First-principles data

Task: estimate the r2SCAN result for Cd1 F6 Ga1 Li1 (P$\bar{3}$1c).
Answer: volume per atom 11.8 A^3/atom

Q: What does r2SCAN give for Ag1 Al2 Mg6 (P$\bar{6}$2m)?
A: The volume per atom is 20.1 A^3/atom.

Task: estimate the r2SCAN result for Al1 Ca1 Mg1 Pt2 (I$\bar{4}$m2).
Answer: volume per atom 19.4 A^3/atom

Task: estimate the r2SCAN result for Ga6 Ni5 Sc3 (Pmmn).
Answer: volume per atom 14.6 A^3/atom

Q: What does r2SCAN give for Ni1 Pt2 Sc4 (R$\bar{3}$m)?
A: The volume per atom is 19.0 A^3/atom.

Q: What does r2SCAN give for Pt2 Sb3 Sn1 (Pm)?
A: The volume per atom is 23.7 A^3/atom.

Task: estimate the r2SCAN result for N1 Pd1 Ti2 (Cmcm).
Answer: volume per atom 12.7 A^3/atom

Task: estimate the r2SCAN result for Ca2GaSnN (P21/m).
Answer: volume per atom 22.4 A^3/atom

Q: What does r2SCAN give for Fe1 In4 Mg1 (Pmma)?
A: The volume per atom is 22.1 A^3/atom.

Q: What does r2SCAN+rVV10 give for NH4(HCl)4Cl (I41/a)?
A: The volume per atom is 17.1 A^3/atom.

Q: What does r2SCAN give for Ti3CuGa2 (Cmmm)?
A: The volume per atom is 15.2 A^3/atom.

Q: What does r2SCAN give for Ge3 Mg1 Pt4 Y2 (P$\bar{4}$m2)?
A: The volume per atom is 18.5 A^3/atom.

Q: What does r2SCAN+U give for Ag1 Cu1 F4 (P2$_{1}$/c)?
A: The volume per atom is 13.2 A^3/atom.

Task: estimate the r2SCAN+rVV10 result for C$_{24}$H$_{26}$Cl$_{2}$N$_{4}$O$_{12}$ (P2/c).
Answer: volume per atom 9.4 A^3/atom

Task: estimate the r2SCAN result for Al4 Gd1 Ni1 (Cmcm).
Answer: volume per atom 17.2 A^3/atom

In experiments on C4H5N5O4 (Pc), the volume is 9.87 Å³/atom (170 K, diffraction).
Q: What does r2SCAN+rVV10 give for C$_{4}$H$_{5}$N$_{5}$O$_{4}$ (Pc)?
A: The volume per atom is 9.4 A^3/atom.

Task: estimate the r2SCAN result for Cu1 Fe2 Rh1 (I4/mmm).
Answer: volume per atom 12.5 A^3/atom

Task: estimate the r2SCAN result for Nb1 Ru1 Si2 Y2 (P$\bar{4}$m2).
Answer: volume per atom 19.7 A^3/atom

Q: What does r2SCAN+rVV10 give for As1 Ba4 I5 (C2/m)?
A: The volume per atom is 47.5 A^3/atom.

Task: estimate the r2SCAN+U result for Co1 Cr1 Cu1 O4 (P4$_{1}$22).
Answer: volume per atom 9.7 A^3/atom

Task: estimate the r2SCAN result for Ge1 Sb2 Ti5 (I4/mcm).
Answer: volume per atom 17.5 A^3/atom

Task: estimate the r2SCAN result for Ga1 La6 Zn2 (Fmmm).
Answer: volume per atom 30.5 A^3/atom

Task: estimate the r2SCAN result for O6 Sn1 Sr1 Tl2 (R3).
Answer: volume per atom 14.6 A^3/atom

Task: estimate the r2SCAN+rVV10 result for Au1 Pa1 Te3 Tl1 (P2$_{1}$/m).
Answer: volume per atom 32.8 A^3/atom